DFT results

| formula | symmetry | case | method | atomic volume [Å³/atom] | expt. |
|---|---|---|---|---|---|
| ReK2Cl6 | P4/mmm, #123 | - | DFT-HSE06 | 27.6 | ReK2Cl6 (Fm-3m): volume 26.64 Å³/atom (diffraction) |
| MnCuLiS2 | P2_1/m, #11 | - | DFT-PBE | 16.4 | - |
| CoSr3O5 | I4/mcm, #140 | - | r2SCAN+U | 14.7 | - |
| ReV3In4O14 | R-3m, #166 | - | r2SCAN+U | 11.1 | - |
| Al7Ni3Yb6O24 | I-43d, #220 | - | DFT-r2SCAN | 10.7 | - |
| VDyO4 | I4_1/amd, #141 | - | DFT-PBE | 13.6 | volume 13.34 Å³/atom (diffraction) |
| Sr2MgIrO6 | I4/m | - | DFT-r2SCAN | 12.2 | - |
| AlReLiNa | P4/nmm, #129 | spin-restricted | DFT-r2SCAN | 18.7 | - |
| IrCoMnGe | R-3m, #166 | - | DFT-r2SCAN | 12.9 | - |
| Rb3NiO6 | P-1, #2 | - | r2SCAN+U | 20.0 | - |
| ULuO4 | P4/mbm, #127 | - | DFT-r2SCAN | 12.5 | - |
| K2O7Cl | Pmn2_1, #31 | - | DFT-r2SCAN | 17.5 | - |
| FeNiLiF6 | P4_2nm, #102 | - | DFT-r2SCAN | 10.8 | - |
| MoVF6 | P312, #149 | - | r2SCAN+U | 12.5 | - |
| La2Si2Sb | R-3m | - | DFT-r2SCAN | 26.8 | - |
| AgNdTe2 | P-3m1, #164 | - | DFT-r2SCAN | 30.4 | - |
| Zn2TaN3 | Cmc21 | - | DFT-r2SCAN | 12.6 | - |
| HgTlLi3Se3 | P222_1, #17 | - | r2SCAN+rVV10 | 22.5 | - |
| Cu3La3O7 | Cm, #8 | - | DFT-r2SCAN | 16.8 | - |
| NiPO4 | C2/c, #15 | - | DFT-r2SCAN | 9.9 | - |
| EuCaOTe | P4/nmm, #129 | - | DFT-r2SCAN | 24.1 | - |
| NiScSi | P6_3mc, #186 | - | DFT-r2SCAN | 14.9 | NiScSi (Pnma): volume 14.81 Å³/atom (diffraction) |
| Sr2Ba3F10 | R-3m, #166 | - | DFT-PBEsol | 17.9 | - |
| OsNa2SbO6 | P-1, #2 | - | DFT-r2SCAN | 11.3 | - |
| ScLiK2Sb2 | P-4m2, #115 | - | PBE0 | 31.7 | - |
| Cs2SiF6 | Fm-3m, #225 | - | DFT-HSE06 | 20.4 | volume 19.52 Å³/atom (diffraction) |
| TlBiO2 | P4mm | - | HSE06+D3 | 18.8 | - |
| BaN6 | P2_1/m, #11 | - | DFT-r2SCAN | 16.2 | - |
| Mo2Ta2K3O12 | P4mm, #99 | - | DFT-r2SCAN | 12.8 | - |
| AlMgLiH6 | P321, #150 | - | DFT-r2SCAN | 8.8 | - |
| C36 Zn2Ta | - | - | DFT-r2SCAN | 14.5 | - |
| TaScBa2S6 | P2_1/c, #14 | - | DFT-PBE | 24.1 | - |